Crystal, Symmetry, Case, Theory, Calculated direct gap E_g^dir [eV], expt.
ZnMo2S7 (zinc molybdenum sulfide), P-42_1m, -, HSE06 hybrid DFT, 2.11, -
ThTeO4, P2_1/c, -, HSE06 hybrid DFT, 4.98, -
Zr5Sn13O36, P-1, -, HSE06 hybrid DFT, 4.23, -
LiTiO(PO4), Pna2_1, -, r2SCAN meta-GGA, 3.50, -
Y2CuO2BrCl2, Pm, without spin polarization, r2SCAN+rVV10, 0.99, -
LiSiBO4, I-4, -, HSE06 hybrid DFT, 9.10, -
KSiHS, Pnma, -, HSE06 hybrid DFT, 2.08, -
Li3LuBr6 (lithium lutetium bromide), C2, -, HSE06 hybrid DFT, 5.77, -
BaSnSi3O9, P-6c2, -, r2SCAN meta-GGA, 4.87, -
Nb2Mo3O14, Cm, -, HSE06 hybrid DFT, 3.61, -
V2Mo2O11 (vanadium molybdenum oxide), P-1, -, HSE06 hybrid DFT, 2.68, -
K3WP3, Pnma, -, r2SCAN+rVV10, 0.92, -
Zn2SiSe4, I-4, -, HSE06 hybrid DFT, 2.82, -
LiAlO2 (lithium aluminum oxide), P-3m1, -, HSE06 hybrid DFT, 8.15, -
ZrNF, R-3m, -, HSE06 hybrid DFT, 3.20, -
Cs3Sb2Cl9, R3m, -, HSE06 hybrid DFT, 3.93, "Cs3Sb2Cl9 (orthorhombic beta phase, Pnma): optical gap = 2.86 eV (UV-vis absorption)"
rhombohedral Al4C3, -, -, r2SCAN meta-GGA, 2.40, -
In2O3 (indium oxide), Pbcn, -, HSE06 hybrid DFT, 2.48, In2O3 (Ia-3): optical gap = 3.7 eV
BaCdOSe, P63mc, -, HSE06 hybrid DFT, 2.66, -
CdBrCl, I4/m, -, HSE06 hybrid DFT, 4.09, -
Zn3(PO4)2, P-1, -, HSE06 hybrid DFT, 5.53, -
CsScS2 (cesium scandium sulfide), R-3m, -, HSE06 hybrid DFT, 3.46, -
CoAuO2 (cobalt gold oxide), R-3m, -, HSE06 hybrid DFT, 2.43, -
GaAlS3 (gallium aluminum sulfide), C2/m, -, HSE06 hybrid DFT, 2.76, -